Calculated properties

compound & symmetry & case & theory & remark & result & measured \\
\hline
InAlO3 & R32 & ε_biax = -0.5% in the (0001) plane & revPBE+D3(BJ) & doubtful & hole conductivity effective mass (directional harmonic mean) 1.802 mₑ & - \\
ordered W0.75Mo0.25SeTe & Pmm2 & under uniaxial strain of -1% in the [001] direction & rev-vdW-DF2 & doubtful & hole conductivity effective mass (directional harmonic mean) 1.117 mₑ & - \\
ordered Hf0.5Ti0.5O2 & Pmmm & +1.5% uniaxial deformation along [010], cell otherwise fixed & rSCAN & - & hole conductivity effective mass (directional harmonic mean) 2.253 mₑ; total energy per atom referenced to zero strain 3.492 meV/atom; σ_uniaxial (tensile > 0) 6.840 GPa & - \\
LaScAl2O6 & Fm-3m & - & DFT-PBEsol & - & hole conductivity effective mass (directional harmonic mean) 0.694 mₑ; GH 140.6 GPa; Hill-averaged Young's modulus 345.6 GPa; C11 386.2 GPa; C12 125.3 GPa & - \\
CaZn3S4 & Amm2 & - & PBEsol+D3 & doubtful & hole conductivity effective mass (directional harmonic mean) 0.511 mₑ & - \\
LiBiZr2O6 & R3 & - & DFT-PBEsol & - & hole conductivity effective mass (directional harmonic mean) 2.916 mₑ & - \\
InGa5Te6 & - & two-dimensional (2D) nanosheet, biaxial in-plane strain ε = +1.2% & DFT-r2SCAN & - & hole conductivity effective mass (directional harmonic mean) 0.392 mₑ; total energy per atom referenced to zero strain 1.854 meV/atom; average in-plane stress (tensile positive) 0.661 N/m & - \\
WMoTe4 & P-6m2 & - & DFT-PBE & doubtful & hole conductivity effective mass (directional harmonic mean) 0.539 mₑ & - \\
ordered GeS0.5Se0.5 & - & two-dimensional (2D) nanosheet, biaxial in-plane strain ε = +2.4% & revTPSS & - & hole conductivity effective mass (directional harmonic mean) 0.492 mₑ & - \\
Hf2ZrTiO8 & Amm2 & - & r2SCAN+rVV10 & doubtful & hole conductivity effective mass (directional harmonic mean) 1.713 mₑ & - \\
Li8PbO6 & R-3 & strained +6.75% in shear between [1-100] and [0001] & DFT-PBEsol & doubtful & hole conductivity effective mass (directional harmonic mean) 2.057 mₑ & - \\
SrHfTa2O8 & Cm & - & DFT-PBEsol & - & hole conductivity effective mass (directional harmonic mean) 2.442 mₑ & - \\
ordered GaTe0.5Se0.5 & P-3m1 & - & PBEsol+D3(BJ) & doubtful: the gap is so narrow that the bands may be inverted & hole conductivity effective mass (directional harmonic mean) 0.089 mₑ & - \\
Ge2SeTe & - & sheet, +1% biaxial strain in its plane & DFT-r2SCAN & - & hole conductivity effective mass (directional harmonic mean) 0.180 mₑ & - \\
ordered Ga0.5Al0.5N & Cm & - & DFT-PBEsol & - & hole conductivity effective mass (directional harmonic mean) 0.598 mₑ & - \\
cubic CsPbBr3 & - & +3% uniaxial deformation along [110], cell otherwise fixed & DFT-PBEsol & - & hole conductivity effective mass (directional harmonic mean) 0.149 mₑ; total energy per atom referenced to zero strain 3.311 meV/atom; σ_uniaxial (tensile > 0) 0.908 GPa & unstrained CsPbBr3 (Pnma): hole mass 0.26 m_e (angle-resolved photoelectron spectroscopy) \\
Pb2HfSnO6 & Pmm2 & +1.6% uniaxial deformation along [100], cell otherwise fixed & DFT-PBEsol & - & hole conductivity effective mass (directional harmonic mean) 0.630 mₑ; total energy per atom referenced to zero strain 2.576 meV/atom; σ_uniaxial (tensile > 0) 4.056 GPa & - \\
ordered Mg0.25Cd0.25Zn0.5O & Cm & +2% (001) biaxial strain, out-of-plane dimension fixed & DFT-PBE & - & hole conductivity effective mass (directional harmonic mean) 0.561 mₑ; total energy per atom referenced to zero strain 6.766 meV/atom; mean in-plane stress (negative in compression) 4.551 GPa & - \\
Pb2ZrSnO6 & R3m & - & mBJ & - & hole conductivity effective mass (directional harmonic mean) 1.099 mₑ & - \\
InBN2 & Pmm2 & - & vdW-DF2 & doubtful & hole conductivity effective mass (directional harmonic mean) 0.401 mₑ & - \\
GaAl2N2P & P21 & +3% uniaxial strain along [100] & DFT-PBE & - & hole conductivity effective mass (directional harmonic mean) 0.472 mₑ; total energy per atom referenced to zero strain 8.046 meV/atom; σ_uniaxial (tensile > 0) 6.385 GPa & - \\
PbSi5C6 & P3m1 & - & DFT-r2SCAN & - & hole conductivity effective mass (directional harmonic mean) 0.624 mₑ & - \\
Sb3N5 & Cmcm & - & DFT-PBEsol & doubtful & hole conductivity effective mass (directional harmonic mean) 1.108 mₑ & - \\
ordered Sn0.5Si0.5O2 & P21 & under uniaxial strain of +3% in the [010] direction & DFT-PBE & doubtful & hole conductivity effective mass (directional harmonic mean) 4.410 mₑ & - \\
MgCdTe2 & R3m & -1% biaxial strain in the (0001) plane & DFT-PBE & - & hole conductivity effective mass (directional harmonic mean) 0.266 mₑ & - \\
HgIn2Se4 & Aem2 & - & DFT-PBEsol & doubtful: the gap is so narrow that the bands may be inverted & hole conductivity effective mass (directional harmonic mean) 0.557 mₑ & - \\
Zr2N2S & P-3m1 & ε_biax = +1.2% in the (11-20) plane & DFT-PBEsol & - & hole conductivity effective mass (directional harmonic mean) 0.414 mₑ; total energy per atom referenced to zero strain 3.246 meV/atom; mean in-plane stress (negative in compression) 3.160 GPa & - \\
CsF & Fm-3m & on the lattice of TlF & DFT-r2SCAN & - & hole conductivity effective mass (directional harmonic mean) 1.272 mₑ & - \\
ordered Ba0.5Sr0.5TiO3 & P4/mmm & - & DFT-PBEsol & doubtful & hole conductivity effective mass (directional harmonic mean) 1.126 mₑ & - \\
TiO2 & Fd-3m & ε_biax = +2.4% in the (001) plane & DFT-PBE & doubtful & hole conductivity effective mass (directional harmonic mean) 1.298 mₑ & unstrained TiO2 (anatase, I41/amd): hole mass 0.8 m_e \\
Ba3ZrTi2O9 & Cmmm & under uniaxial strain of -0.8% in the [100] direction & DFT-PBE & doubtful & hole conductivity effective mass (directional harmonic mean) 1.247 mₑ & - \\
WSSe & - & sheet, +1.6% biaxial strain in its plane & DFT-PBEsol & - & hole conductivity effective mass (directional harmonic mean) 2.184 mₑ; total energy per atom referenced to zero strain 7.614 meV/atom; average in-plane stress (tensile positive) 2.476 N/m & - \\